Simulation summary

DFT (r2SCAN) gives ZrZn5 (P2/m) a unit cell dimension a of 4.033 Å, a b-axis lattice constant of 4.125 Å, a length of lattice vector c of 5.985 Å, a mass density of 7.402 g/cm^3, a ⟨dNN⟩ of 2.664 Å and an average distance between Zr and its 12 nearest neighbours of 2.851 Å.

DFT (r2SCAN) predicts that B1 In4 P4 Sb1 (R3m, no. 160) (external pressure of 3 GPa) has a unit cell dimension a of 4.029 Å, a length of lattice vector c of 50.56 Å, a mass density of 5.016 g/cm^3, a ⟨dNN⟩ of 2.434 Å and an average distance from the In site to its 4 nearest neighbors of 2.537 Å.

DFT (r2SCAN) predicts that AgInTe2 (silver indium ditelluride) (I-42m, no. 121) ((110) biaxial strain, ε = +1%) has a unit cell dimension a of 6.389 Å, a length of lattice vector c of 14.01 Å, a mass density of 5.551 g/cm^3, a ⟨dNN⟩ of 2.687 Å, a d_min(In–first shell) of 2.859 Å and a distance from indium to the furthest atom in its first coordination sphere of 2.868 Å. Experiment gives unstrained AgInTe2 (chalcopyrite, I-42d) a density of 6.12 g/cm³ (X-ray).

hybrid DFT (HSE06) predicts that CsPbBr3 (caesium lead bromide) (R-3c, no. 167) has a unit cell dimension a of 8.456 Å, a length of lattice vector c of 20.12 Å, a mass density of 4.637 g/cm^3 and a ⟨dNN⟩ of 3.146 Å. Measurements on CsPbBr3 (orthorhombic, Pnma) find a density of 4.87 g/cm³ (300 K).

DFT (r2SCAN) gives Ga2 S4 Sb1 (I4/m, no. 87) ((001) biaxial strain, ε = +2.4%) a unit cell dimension a of 7.589 Å, a length of lattice vector c of 6.071 Å, a mass density of 3.699 g/cm^3, a ⟨dNN⟩ of 2.365 Å, a d_min(S–first shell) of 2.297 Å and a distance from sulfur to the furthest atom in its first coordination sphere of 2.297 Å.

hybrid DFT (HSE06) gives Li1 Mg3 O4 Tl1 (Cm, no. 8) a unit cell dimension a of 11.37 Å, a b-axis lattice constant of 3.450 Å, a length of lattice vector c of 8.004 Å, a mass density of 5.072 g/cm^3, a ⟨dNN⟩ of 2.044 Å and a lattice angle β of the conventional cell of 133.4 degrees.

DFT (r2SCAN) gives TlBiS2 (thallium bismuth disulfide) (R-3m, no. 166) (external pressure of 0.5 GPa) a unit cell dimension a of 4.109 Å, a length of lattice vector c of 22.17 Å, a mass density of 7.340 g/cm^3, a ⟨dNN⟩ of 2.928 Å, a d_min(Tl–first shell) of 3.188 Å and a distance from thallium to the furthest atom in its first coordination sphere of 3.188 Å. Experiment gives TlBiS2 (R-3m) at ambient pressure a = 4.104, c = 21.872 Å (295 K, diffraction).

DFT (r2SCAN) predicts that Au2 Pd1 Sn4 (R-3m, no. 166) (ε_[0001] = +2%, uniaxial) has a unit cell dimension a of 4.405 Å, a length of lattice vector c of 28.92 Å, a mass density of 9.999 g/cm^3, a ⟨dNN⟩ of 2.774 Å, a d_min(Pd–first shell) of 2.787 Å and a distance from palladium to the furthest atom in its first coordination sphere of 2.805 Å.

r2SCAN+D3(BJ) predicts that ScOI (C2/m) has a unit cell dimension a of 19.36 Å, a b-axis lattice constant of 3.852 Å, a length of lattice vector c of 7.192 Å, a mass density of 4.662 g/cm^3, a ⟨dNN⟩ of 2.404 Å and a lattice angle β of the conventional cell of 93.51 degrees. As measured, ScOI (C2/m) has a = 19.333, b = 3.861, c = 7.224 Å (on the paper's own axes).

hybrid DFT (HSE06) predicts that Cd6 Hg1 Se3 Te4 (R3m, no. 160) has a unit cell dimension a of 4.517 Å, a length of lattice vector c of 77.40 Å, a mass density of 5.909 g/cm^3 and a ⟨dNN⟩ of 2.735 Å.

DFT (r2SCAN) gives C6 Si5 Sn1 (P31m, no. 157) a unit cell dimension a of 5.463 Å, a length of lattice vector c of 5.172 Å, a mass density of 4.114 g/cm^3 and a ⟨dNN⟩ of 1.905 Å.

DFT (r2SCAN) predicts that N1 Ti2 Zn1 (Cmcm, no. 63) has a unit cell dimension a of 2.993 Å, a b-axis lattice constant of 16.23 Å, a length of lattice vector c of 4.145 Å, a mass density of 5.779 g/cm^3, a ⟨dNN⟩ of 2.165 Å and an average distance between Zn and its 2 nearest neighbours of 2.451 Å.

DFT (r2SCAN) predicts that Ba1 Ga1 Pd1 Sr1 (R3m, no. 160) has a unit cell dimension a of 4.468 Å, a length of lattice vector c of 25.47 Å, a mass density of 4.537 g/cm^3, a ⟨dNN⟩ of 2.958 Å, a d_min(Ga–first shell) of 2.580 Å and a distance from gallium to the furthest atom in its first coordination sphere of 2.580 Å.

DFT (r2SCAN) predicts that Au2 Hg1 Sc1 Si2 (P-6m2, no. 187) ((0001) biaxial strain, ε = +3%) has a unit cell dimension a of 4.354 Å, a length of lattice vector c of 6.954 Å, a mass density of 10.12 g/cm^3, a ⟨dNN⟩ of 2.677 Å, a d_min(Si–first shell) of 2.542 Å and a distance from silicon to the furthest atom in its first coordination sphere of 2.817 Å.

r2SCAN+D3(BJ) gives 1T-HfS2 (P-3m1) a unit cell dimension a of 3.629 Å, a length of lattice vector c of 5.878 Å, a mass density of 6.008 g/cm^3, a ⟨dNN⟩ of 2.540 Å and a closest interatomic contact involving hafnium of 2.540 Å. Measurements on it find a = 3.635 Å (CdI2 type) and a density of 6.03 g/cm³.

r2SCAN+rVV10 gives Br2 Cd1 F1 Tl1 (P2_1/m, no. 11) ((001) biaxial strain, ε = +1%) a unit cell dimension a of 8.009 Å, a b-axis lattice constant of 4.081 Å, a mass density of 6.108 g/cm^3, a ⟨dNN⟩ of 2.511 Å, a d_min(Br–first shell) of 2.724 Å and a distance from bromine to the furthest atom in its first coordination sphere of 2.843 Å.

DFT (r2SCAN) predicts that AgPbSeF (P4/nmm) has a unit cell dimension a of 4.127 Å, a length of lattice vector c of 9.525 Å, a mass density of 8.454 g/cm^3, a ⟨dNN⟩ of 2.665 Å, a d_min(F–first shell) of 2.545 Å and a distance from fluorine to the furthest atom in its first coordination sphere of 2.545 Å.

DFT-PBEsol gives La2 P2 Pd1 Pt1 (P-6m2, no. 187) a unit cell dimension a of 4.205 Å, a length of lattice vector c of 8.025 Å, a mass density of 8.665 g/cm^3 and a ⟨dNN⟩ of 2.667 Å.

DFT (r2SCAN) gives S1 Sc2 Te1 (P6_3/mmc, no. 194) ((0001) biaxial strain, ε = -2.4%) a unit cell dimension a of 3.759 Å, a length of lattice vector c of 13.35 Å, a mass density of 5.074 g/cm^3, a ⟨dNN⟩ of 2.656 Å, a d_min(Sc–first shell) of 2.563 Å and a distance from scandium to the furthest atom in its first coordination sphere of 2.563 Å.

hybrid DFT (HSE06) gives Na2 O6 Te1 Ti1 (R-3, no. 148) a unit cell dimension a of 5.359 Å, a length of lattice vector c of 13.18 Å, a mass density of 4.827 g/cm^3 and a ⟨dNN⟩ of 1.998 Å.

hybrid DFT (HSE06) gives Br8 Ca1 Sr3 (I4/mmm, no. 139) (ε_[001] = -1.5%, uniaxial) a unit cell dimension a of 7.369 Å, a length of lattice vector c of 14.47 Å, a mass density of 3.981 g/cm^3, a ⟨dNN⟩ of 3.139 Å, a d_min(Br–first shell) of 3.122 Å and a distance from bromine to the furthest atom in its first coordination sphere of 3.746 Å.

DFT-PBEsol predicts that Ag2 Cl6 Ra1 (Immm, no. 71) has a unit cell dimension a of 5.268 Å, a b-axis lattice constant of 5.670 Å, a length of lattice vector c of 15.86 Å, a mass density of 4.589 g/cm^3 and a ⟨dNN⟩ of 2.504 Å.

r2SCAN+D3(BJ) predicts that As1 F6 O2 P1 (P-1, no. 2) (external pressure of 4 GPa) has a unit cell dimension a of 5.122 Å, a b-axis lattice constant of 6.575 Å, a length of lattice vector c of 6.801 Å, a mass density of 3.772 g/cm^3, a ⟨dNN⟩ of 1.606 Å and a d_min(F–first shell) of 1.504 Å.

DFT (r2SCAN) gives Fe1 Ga1 In1 Mn1 (Pmmm, no. 47) ((010) biaxial strain, ε = -2%) a unit cell dimension a of 3.825 Å, a b-axis lattice constant of 3.882 Å, a length of lattice vector c of 4.078 Å, a mass density of 8.098 g/cm^3, a ⟨dNN⟩ of 2.725 Å and a d_min(In–first shell) of 2.725 Å.